Computed values

hybrid DFT (HSE06) run on NaCl-type BrK finished: modulus of elasticity in shear (isotropic) = 7.97 GPa, E (polycrystalline average) = 20.2 GPa, Poisson coefficient ν in the isotropic approximation = 0.265, elastic stiffness constant C11 = 32.7 GPa, elastic stiffness constant C12 = 5.1 GPa, elastic stiffness constant C13 = 5.1 GPa; vs observed: shear modulus = 7.9 GPa (rock salt, single crystal, 300 K, Hill average of single-crystal constants, ultrasonic pulse), Young's modulus = 26.9 GPa (cubic, single crystal), Poisson's ratio = 0.3 (rocksalt), C11 = 35 GPa (single crystal, 298 K, adiabatic), C12 = 5.6 GPa (single crystal, extrapolated to 0 K)
B3LYP run on baryte (BaO4S) finished: E_f = -2.35 eV per atom; vs observed: formation enthalpy = -1465 kJ/mol (298.15 K)
rev-vdW-DF2 run on Magnéli phase O9V5 finished: cell volume per atom = 10.0 Å³/atom; vs observed: volume = 10.09 Å³/atom (diffraction)
DFT (r2SCAN) run on orthorhombic GdMnO3 finished: unit cell dimension a = 5.836 Å, lattice parameter b = 7.450 Å, unit cell dimension c = 5.329 Å; vs observed: a = 5.866, b = 7.431, c = 5.318 Å (diffraction, on the paper's own axes)
HSE06+D3 run on zinc-blende AlSb finished: bulk elastic modulus = 62 GPa; vs observed: bulk modulus = 58.2 GPa (zincblende)
DFT (r2SCAN) run on wolframite-type MgWO4 [P2/c] finished: cell volume per atom = 11.0 Å³/atom; vs observed: volume = 11.00 Å³/atom (diffraction)
hybrid DFT (HSE06) run on tetragonal BiIO [P4/nmm, #129] finished: calculated E_g = 2.32 eV; vs observed: band gap = 1.78 eV (p-type)
revTPSS run on rock-salt BaTe [Fm-3m] finished: calculated E_g = 1.67 eV
OFR2 run on hexagonal CW finished: modulus of elasticity in shear (isotropic) = 285 GPa, E (polycrystalline average) = 690 GPa, Poisson coefficient ν in the isotropic approximation = 0.211, elastic stiffness constant C11 = 714 GPa, elastic stiffness constant C12 = 240 GPa, elastic stiffness constant C13 = 183 GPa; vs observed: shear modulus = 270 GPa (298 K), Young's modulus = 700 GPa (hexagonal), Poisson's ratio = 0.22 (hexagonal), C11 = 720 GPa (single crystal), C12 = 254 GPa (single crystal), C13 = 267 GPa (single crystal)
optB88-vdW run on antiferroelectric CKN finished: unit cell dimension a = 4.133 Å, lattice parameter b = 6.031 Å, unit cell dimension c = 5.294 Å; vs observed: a = 4.187 Å (45 K, time-of-flight neutron powder diffraction, on the paper's own axes)
r2SCAN+D3 run on Cs2CdGe3S8 [P212121] finished: E_f = -0.84 eV per atom
revTPSS run on AsCNb2 MAX phase [P63/mmc, #194] finished: cell volume per atom = 14.2 Å³/atom